DFT results

[HISS] 8H-ZnS (P63mc), -2.4% biaxial strain in the (10-10) plane: volume = 19 Å³/atom; vs measured: unstrained ZnS (8-layer polytype, P63mc): volume = 19.71 Å³/atom (diffraction)
[AM05] NiAs-type MgTe: volume = 26 Å³/atom; vs measured: MgTe (P63mc): volume = 33.00 Å³/atom (diffraction)
[r2SCAN] CsHgBrI2 (P21/m): volume = 47 Å³/atom
[r2SCAN] ordered Ga0.5Al2.5N2P (P3m1), at 1.5 GPa: volume = 13 Å³/atom
[PBEsol] Pd3Au3Cu3InSn2 (P-1): volume = 16 Å³/atom
[rSCAN] CaY2InC (P4/mmm): volume = 24 Å³/atom
[r2SCAN] Mn2OsAl3 (P4/mmm) (remark: doubtful): volume = 14 Å³/atom
[HSE06] BaZrN2 (I-42d): volume = 19 Å³/atom
[r2SCAN] Ti2Ni (I4/mmm): volume = 14 Å³/atom; vs measured: Ti2Ni (Fd-3m): volume = 15.11 Å³/atom (diffraction)
[HISS] Sc2PBi (P63/mmc), +1.5% biaxial strain in the (11-20) plane: volume = 23 Å³/atom
[r2SCAN] Ta2NbSi (Ama2), -0.5% biaxial strain in the (010) plane: volume = 16 Å³/atom
[HSE06] Ta2CrIr (P4/mmm), at 16 GPa: volume = 14 Å³/atom
[PET-MAD-S 1.6 (machine-learned potential)] TaP (Cmcm): volume = 15 Å³/atom
[TM] Ta4Nb3 (P6/mmm): volume = 18 Å³/atom
[r2SCAN] ErTeF (P4/nmm): volume = 21 Å³/atom
[r2SCAN] NbV5 (Cmmm): volume = 14 Å³/atom